Simulation summary

Si3GeSn2 (Imm2) / PBEsol / volume per atom: 24.9 Å3/atom
LuInGaAlO6 (Cm, no. 8) / PBE+D3 / volume per atom: 11.7 Å3/atom
In4As3N (Pm-3m, no. 221) / PET-OMAD-S (machine-learned potential) / volume per atom: 20.5 Å3/atom
AgLiS (F-43m, no. 216) / PBE / volume per atom: 18.1 Å3/atom
ordered Zr0.5Ti0.5Si2 (F222, no. 22) / SevenNet-0 (machine-learned potential) / volume per atom: 15.4 Å3/atom
ordered GeAs0.5P0.5 (Cm, no. 8) / MACE-MPA-0+D3(BJ) (machine-learned potential) / volume per atom: 21.9 Å3/atom
SnSi3O8 (P2/m) / SevenNet-0 (machine-learned potential) / volume per atom: 9.1 Å3/atom
orthorhombic ZnGeN2 (Pna21, no. 33) / PET-OMAD-S (machine-learned potential) / volume per atom: 11.3 Å3/atom; vs experiment: volume 11.40 Å³/atom (diffraction)
ordered Cd0.75Zn0.25Se0.5Te0.5 (Cmm2, no. 35) / r2SCAN / volume per atom: 30.2 Å3/atom
ilmenite CdTiO3 / PBEsol / volume per atom: 11.7 Å3/atom; vs experiment: volume 11.85 Å³/atom (diffraction)
Tl3AsSe2S (Cm) / MACE-MPA-0 (machine-learned potential) / volume per atom: 31.2 Å3/atom
Li4Mg8Ga3Ag (Pm-3m, no. 221) / revTPSS / volume per atom: 18.0 Å3/atom